Compound	Space group	System	Functional	Remark	Calculated bandgap energy [eV]	experimental value
SiGe	P-3m1, No. 164	-1.5% uniaxial strain along [0001]	B3LYP	-	1.7	Si0.5Ge0.5 (alloy, amorphous): optical gap 1.45 eV (film, hydrogenated a-Si,Ge:H, about 50 at.% Ge, glow discharge, Tauc plot)
NbTiMoN3	Amm2, No. 38	-	r2SCAN	-	0.0	-
Hf2Ti3N5	R-3m	-1.5% uniaxial strain along [0001]	PBEsol	-	0.0	-
SnPt2WS8	Cm	-	HSE06	-	0.0	-
CuGaSSe	Cc	+1.5% biaxial strain in the (001) plane	PBE+D3	-	0.3	unstrained CuGaSSe (I-42d): optical gap 1.92 eV (absorption)
In2PAs	Pm, No. 6	+1% biaxial strain in the (001) plane	r2SCAN0	-	1.6	-
Ge3As4	P-43m	-	PBE0	doubtful: the step to a band edge, which was taken from another method's bands, may not hold here	1.3	-
NaSr2O6I	Fm-3m, No. 225	-	HSE06@PBE	-	4.4	-
MgCdZnO3	P3m1	+4.5% uniaxial strain along [0001], other dimensions held	GW (G₀W₀@PBE)	-	1.0	-
ZnSiN2	P3m1, No. 156	at 3 GPa	GW (G₀W₀@PBEsol)	-	1.9	-
MgGeN2	P3m1, No. 156	+3% biaxial strain in the (0001) plane, other dimensions held	PBE0	-	1.7	MgGeN2 (Pna21): band gap 4.28 eV (film, optical transmittance)
BaAl4	I4/mmm, No. 139	-	PBEsol	-	0.0	-